Computed values

At the DFT-PBEsol level, ordered BaZr0.5Ti0.5O3 [P4/mmm, #123] (at 4 GPa) (remark: doubtful) shows a me* of 0.65 m₀.
According to DFT-PBEsol, γ-zirconium monohydride (at 12 GPa) has a V/N of 11.7 A^3/atom. In the lab, ZrH (P42/mmc) at ambient pressure shows a volume of 13.01 Å³/atom (diffraction).
According to HSE06@PBE, ordered Hf0.5Zr0.5Se2 [Pc, #7] (+2% (010) biaxial strain) has a calculated min. direct gap of 1.925 eV.
According to PBE+rVV10L, ordered In0.25Ga0.75Se [P3m1, #156] has a me* of 0.10 m₀.
At the GFN1-xTB (tight binding) level, MoTiS4 [P-6m2, #187] (remark: doubtful: it relaxed to a cell whose proportions differ from the given one's by over 8%) shows a GH of 18.57 GPa, a VRH Young's modulus of 50.01 GPa, a C11 of 138.9 GPa, a C12 of 49.67 GPa and a C13 of 15.28 GPa.
According to DFT-PBEsol, NiCoFe3 [Fmm2, #42] (-3.6% (100) biaxial strain, out-of-plane dimension fixed) has a net spin moment of 1.84 μB/atom.
According to DFT-PBEsol, Cd2PbSnS4 [Cmmm] (on the lattice of Hg2PbSnS4) has an electronic density of states near the Fermi level (within about 0.2 eV) of 0.178 states/eV per atom.
At the vdW-DF-cx level, δ-gallium(II) selenide [P63mc, #186] (-2.4% (0001) biaxial strain) shows a calculated min. direct gap of 1.343 eV. When GaSe (P63mc) is measured, the band gap is 2.3 eV (film, 3 layers, 77 K, scanning tunnelling spectroscopy).
According to DFT-PBE, PdZnO2 [Pmna, #53] (-1% (010) biaxial strain) has an a-axis lattice constant of 5.321 Å, a b of 4.360 Å, a lattice parameter c of 4.318 Å, a theoretical density of 6.758 g/cm3, a mean nearest-neighbour (NN) spacing of 2.028 Å and a shortest center-to-vertex distance in the Zn coordination polyhedron of 2.034 Å.
According to DFT-PBEsol, Ti2PbBaO6 [I4mm, #107] has a V/N of 12.7 A^3/atom.
At the PET-OMat-S (machine-learned potential) level, MnCrP2 [P-3m1] shows a GH of 86.51 GPa, a VRH Young's modulus of 218.4 GPa, a C11 of 189.5 GPa, a C12 of 98.39 GPa, a C13 of 145.5 GPa and a C33 of 306.1 GPa.
At the PET-OMAD-S (machine-learned potential) level, SnGeBi2Te5 [P1, #1] (P1 chemical order, 56% hetero-pairs) shows a bulk modulus B of 31 GPa.
At the MACE-MPA-0 (machine-learned potential) level, Ge3ZrPtS7 [I4mm] shows a V/N of 23.4 A^3/atom.
According to PBE0, ordered Sc0.6In0.4N [I4/mmm, #139] has a calculated E_gap of 2.06 eV.
According to HSE06@PBE, thallium arsenic selenide [R3m, #160] has a calculated E_gap of 1.23 eV. In experiments on it, the band gap is 1.3 eV.
According to PBE+U, V3YSr2O9 [P1, #1] has a formation energy per atom of -3.00 eV per atom.
At the DFT-PBE level, CoVSi [F-43m, #216] shows a reciprocal of the direction-averaged inverse hole effective mass of 0.718 m₀.
At the PBE+U level, CrLi2Cs2O4 [P-1, #2] shows a formation energy per atom of -2.03 eV per atom.
At the DFT (r2SCAN) level, AlSc2YN4 [P2/m, #10] shows a GH of 136.8 GPa, a VRH Young's modulus of 334.8 GPa, a Poisson's ratio (Hill) of 0.223, a longitudinal sound speed in the polycrystalline material of 9.062 km s⁻¹ and a polycrystalline shear wave velocity of 5.408 km s⁻¹.
According to rev-vdW-DF2, MoSeTe [P-6m2, #187] (remark: without LO-TO splitting) has a highest Γ-point phonon frequency of 330 cm⁻¹.
According to DFT-PBEsol, Hf3Si3N8 [P-6, #174] (constrained to the Ge3Si3N8 lattice) has a me* of 0.44 m₀.
At the DFT-PBE level, tantalum mononitride [P63/mmc, #194] (remark: without LO-TO splitting) shows a highest Γ-point phonon frequency of 657 cm⁻¹.
According to MACE-MPA-0 (machine-learned potential), HfPbAg2O4 [P-3m1, #164] has a V/N of 16.2 A^3/atom.
According to DFT (r2SCAN), Zn4PtFeMn2 [Pmmm, #47] has a net spin moment of 1.23 μB/atom.
At the LDA+SOC level, Bi2Lu2AsCl [P3m1, #156] (at 4 GPa) shows a calculated E_gap of 0.00 eV.
At the DFT-PBEsol level, Zn3S2Se [P3m1] (+1% biaxial strain in the (0001) plane) shows a strain component in the direction normal to (0001) of -0.631 %.
At the PET-OMAD-S (machine-learned potential) level, AlCdTi4C2 [P-6m2, #187] (-0.8% (10-10) biaxial strain) shows a strain energy Es of 1.524 meV per atom and a mean in-plane normal stress in the tension-positive convention of -2.168 GPa.
At the DFT-PBEsol level, CuNiRu2 [R-3m, #166] shows an a-axis lattice constant of 2.599 Å, a lattice parameter c of 25.26 Å, a theoretical density of 10.93 g/cm3 and a mean nearest-neighbour (NN) spacing of 2.554 Å.
At the PET-MAD-S 1.6 (machine-learned potential) level, WNbO4 [I-4m2, #119] shows a lowest zone-center optical phonon frequency (negative if imaginary) of 117.7 cm⁻¹.
At the DFT (LDA) level, antimony [Pm-3m, #221] shows a V/N of 28.4 A^3/atom. Experiment gives it a volume of 31.55 Å³/atom (diffraction).
At the vdW-DF level, PtZrGe [P4/nmm, #129] (remark: doubtful: it includes the strain energy of another functional's geometry) shows an E − E(F-43m ordering) of 374.7 meV per atom.
According to HSE06@PBE, silicon pyrophosphate [P63/m, #176] (+1% (0001) biaxial strain) has a calculated min. direct gap of 8.045 eV.